First-principles data

Calculations on orthorhombic PdSb (palladium antimonide) (space group Cmcm) with r2SCAN yield a mean atomic volume of 20.6 Å³ per atom. Experimentally, PdSb (P63/mmc) has a volume of 20.10 Å³/atom (diffraction). Calculations on C4H6N2Te2Ge (space group Pmmn) (at 3 GPa) with rVV10 yield a mean atomic volume of 13.3 Å³ per atom. Calculations on monoclinic ordered In0.5Al0.5Te (space group Cm) (uniaxial [100] strain of -1.5%) with r2SCAN yield a mean atomic volume of 32.7 Å³ per atom. Calculations on trigonal MgMoN2 (space group P3m1) (P3m1-type order, 25% pairs of dissimilar atoms) with r2SCAN yield a mean atomic volume of 9.9 Å³ per atom. As measured, MgMoN2 (P63/mmc) has a volume of 9.68 Å³/atom (298 K, diffraction). Calculations on Fe2CoNiB4 (space group Amm2) (-0.5% biaxial strain in the (010) plane) with PBEsol yield a mean atomic volume of 7.7 Å³ per atom. With vdW-DF-cx, we obtain for tetragonal CsSnTe2 (space group I4/mcm) a mean atomic volume of 38.6 Å³ per atom. Calculations on monoclinic HfTaNb2S8 (space group C2/m) (biaxial ε∥ = +2%, (100) plane) with r²SCAN+D3(BJ) yield a mean atomic volume of 20.6 Å³ per atom. Calculations on orthorhombic C2Cl4N3P (space group Cmcm) (biaxial ε∥ = +1.5%, (010) plane) with LDA yield a mean atomic volume of 18.1 Å³ per atom. With PET-OMat-S (machine-learned potential), we obtain for monoclinic ordered Ba2Sn0.5Ge0.5Bi2 (space group Cm) a mean atomic volume of 39.6 Å³ per atom. Calculations on monoclinic MoP2 (molybdenum diphosphide) (space group C2/m) with r2SCAN yield a mean atomic volume of 14.6 Å³ per atom. With r2SCAN, we obtain for orthorhombic TiCo3Ni5 (space group Imm2) (remark: doubtful) a mean atomic volume of 11.1 Å³ per atom. Calculations on orthorhombic LuHfNO2 (space group Imma) with r2SCAN yield a mean atomic volume of 12.7 Å³ per atom.